formula, symmetry, case, functional, remark, result, experimental value
Ca2InGaN2, "P4mm, tetragonal", "neutral H_i, 24 atoms per supercell", DFT (r2SCAN), doubtful, "near-Fermi-level density of states (DOS, window half-width ≈ 0.4 eV) 0.090 states/eV per atom", -
BaInGaO4, "Imma, orthorhombic", -, MS-B86bl, -, atomic volume 15.0 Å³ per atom, -
MgPb4Se5, "C2/m, monoclinic", "Ga_Pb (site 1 of 2), 1 of 12 replaced", DD-RSH-CAM, "doubtful: a missing or small moment may come from starting with too little spin, or none", computed largest gap near E_F 0.331 eV; computed ε(lowest unoccupied) − ε(highest occupied) 0.000 eV; net spin magnetisation per cell 0.000 μ_B; largest local magnetic moment (spin contribution) 0.000 μ_B, -
ScSb3Se3Te3, Cm, "Pb substituting for Sb (site 2 of 3), 1 in 9", r2SCAN+D3(BJ), "doubtful: the moment doesn't fit the electron count, so bands are partly filled on this k-mesh", net spin magnetisation per cell 0.570 μ_B; largest local magnetic moment (spin contribution) 0.062 μ_B, -
Y2Ni4GeSb3, P-4m2, "Sn substituting for Sb (4-fold site), 1 in 12", hybrid DFT (HSE06), -, ΔE_sub 0.06 eV, -
Sr2GeAs2, "P2_1/c, monoclinic", -, DFT (r2SCAN), -, hole effective mass (harmonic mean over directions) 0.973 m_e; median optical transition energy 3.293 eV, -
LiCrSe2(10-10), "P-3m1, trigonal", 9.5 Å slab, MS0, -, largest local magnetic moment (spin contribution) 3.024 μ_B, -
Y6As2PS3, P-1, "C substituting for S (site 2 of 2), 1 in 9", DFT (PBEsol), -, "near-Fermi-level density of states (DOS, window half-width ≈ 0.4 eV) 0.263 states/eV per atom", -
SnPb3Se2Te2, "Imm2, orthorhombic", -, hybrid DFT (HSE06), doubtful: it includes the strain energy of another functional's geometry, mixing energy relative to Pb2SeTe and Sn2SeTe in the I41/amd structure 2.978 meV atom⁻¹, -
Pt3Ag2, -, "(0001) film, about 12 Å thick, with Ru for the outermost Pt", hybrid DFT (HSE06), doubtful, vacuum work function 5.33 eV, -
Ta2Nb9(001), "C2/m, monoclinic", 18.6 Å slab, PET-OMat-S (machine-learned potential), -, surface formation energy 2.36 J/m^2, -
stannite-type Cu2HgSiTe4, -, "Sn_Cu, 1 of 8 replaced", r2SCAN+rVV10, -, ΔE_sub 1.91 eV, -
SrNiSi2, "R3m, rhombohedral", -, DFT (r2SCAN), -, lattice parameter a 3.912 Å; unit-cell parameter c 17.46 Å; mass density 4.359 g/cm3; average nearest-neighbor distance ⟨d_NN⟩ 2.540 Å; closest atom–atom distance 2.290 Å, -
GeO2(100), "C2/m, monoclinic", 13.7 Å slab, SCAN+rVV10, -, ionisation energy 8.88 eV, -
SrTiO3(11-20), "R-3, rhombohedral", 10.7 Å slab, rev-vdW-DF2, -, ionisation energy 5.89 eV, "SrTiO3 (cubic perovskite, Pm-3m): ionisation energy = 7.5 eV ((001) face, photoelectron spectroscopy)"
TiIrZn2, "P2_1/m, monoclinic", -, DFT (PBEsol), -, "near-Fermi-level density of states (DOS, window half-width ≈ 0.2 eV) 0.406 states/eV per atom", -
Fe3PtNi4, "R-3m, rhombohedral", -, r2SCAN+rVV10, -, "near-Fermi-level density of states (DOS, window half-width ≈ 0.4 eV) 0.773 states/eV per atom; spin polarization near E_F -66.36 %; largest local magnetic moment (spin contribution) 3.061 μ_B", -
ordered GeSe0.5Te0.5, "Pmc2_1, orthorhombic", "ultrathin sheet, 1L nanosheet", DFT (LDA), -, E_vac − E_CBM 3.69 eV, -
V7Pt, I4/mmm, "(100) surface, 6.3 Å film", DFT (r2SCAN), -, surface formation energy 2.88 J/m^2, -
CaSb3, "C2/m, monoclinic", "neutral O_i, 32 atoms per supercell", DFT (r2SCAN), "doubtful: the cells may differ in a second way, such as a distortion that only some of them made, so their differences needn't come from the stated change", "near-Fermi-level density of states (DOS, window half-width ≈ 0.4 eV) 0.124 states/eV per atom", -
half-Heusler MgPdSb(110), "F-43m, cubic", 15.5 Å slab, DFT (r2SCAN), -, surface formation energy 0.94 J/m^2, -
PtCu2(110), "I4_1/amd, tetragonal", 7.8 Å slab, DFT (r2SCAN), -, average nearest-neighbor distance ⟨d_NN⟩ 2.513 Å; distance between the top and bottom atomic planes of the slab 6.367 Å; closest atom–atom distance 2.437 Å, -
Te2As2S, "R-3m, rhombohedral", "ultrathin sheet, 1L nanosheet", DFT (LDA), -, hole effective mass (harmonic mean over directions) 0.364 m_e, -
ZrSn3SSe7, "P1, triclinic", "Cl_Se (site 1 of 7), 1 of 14 replaced", HSE06+D3(BJ), doubtful, net spin magnetisation per cell 0.000 μ_B; largest local magnetic moment (spin contribution) 0.000 μ_B, -